DFT results

formula; symmetry; case; measured; functional; volume [Å³/atom]
MgHg3S4; R3m; +2.4% biaxial strain in the (0001) plane; -; MS0; 25.8
Au9Li; Pmmm; -; -; PBEsol; 16.7
SiH3F; P2_1/c; -; -; r2SCAN+D4; 12.8
Ti2Co3NiSiGe3; P1; +2% strain applied along the [100] axis; -; PBEsol; 13.4
C2H7ClN4O4Se; P-1; -; -; rVV10; 10.9
FeCo3; Pmmn; -; -; SevenNet-l3i5 (machine-learned potential); 10.7
La3Mg5ScGa6; F222; -; -; PBEsol; 22.6
stannite-type Cu2HgSnSe4; -; -; volume 24.25 Å³/atom (diffraction); r2SCAN; 24.7
TiSiC2; P6_3mc; -; -; PBEsol; 11.6
CuGa2PS2; I-4m2; +3% strain applied along the [001] axis; -; TM; 19.1
ZrTi2MoZn2; Cmmm; -3% strain applied along the [001] axis; -; HSE06; 16.6
Ti2Fe3Al; P4/mmm; +1% strain applied along the [001] axis; -; PET-OMat-S (machine-learned potential); 12.6
CuAl6; C2/m; at 10 GPa; -; PBEsol; 14.1
15R-SiC; R3m; -0.8% strain applied along the [1-100] axis; unstrained SiC (P3m1): volume 10.33 Å³/atom (diffraction); GFN1-xTB (tight binding); 11.2
IrWO4; I41md; -1.6% uniaxial strain along [100]; -; PBEsol; 10.9
TaFeSb; P63mc; -; -; SevenNet-0 (machine-learned potential); 17.1
CaCoNiPb2; P4_2/mmc; -; -; r2SCAN; 22.4
BaCoO2; Cmme; -0.75% biaxial strain in the (010) plane; unstrained BaCoO2 (P3121): volume 16.62 Å³/atom (diffraction); rigid-ion Morse (force field); 15.0
NaGaSe2; Ibam; -; -; HSE06+D3; 22.6
CaNiO2; P4/mmm; at 12 GPa; -; r2SCAN; 10.5
AgGaSe2; Pmn2_1; -; AgGaSe2 (I-42d): volume 24.42 Å³/atom (diffraction); PBEsol; 24.6
YbAu2; Fd-3m; -; YbAu2 (I4/mmm): volume 19.53 Å³/atom (diffraction); PET-OMat-S (machine-learned potential); 20.7
La3Rh4Sn4; Immm; -; -; BEEF-vdW; 24.4
Mo4Ag; I4/m; -; -; HISS; 15.7
Sc2Co9Ga; P4/mmm; -; -; HSE06; 13.5
Fe3CoSi4; R3; biaxially strained by +3.6% in the (0001) plane; -; MACE-MPA-0 (machine-learned potential); 11.2
Ca2CoPdZn; Imm2; -; -; PET-OMat-S (machine-learned potential); 20.4
Al2Ga2PAs3; F-43m; -; -; PET-OMAD-S (machine-learned potential); 22.2
Ta3ZrW2C3; P3m1; -; -; BEEF-vdW; 13.9
CrInTe4; P2/m; -4.5% uniaxial strain along [010]; -; SevenNet-l3i5 (machine-learned potential); 29.1
TlCu3Se2; C2/m; biaxially strained by +1.5% in the (001) plane; -; PET-MAD-S 1.6 (machine-learned potential); 19.9
W4Ru2CoCu; Amm2; -1% strain applied along the [001] axis; -; PBEsol; 13.9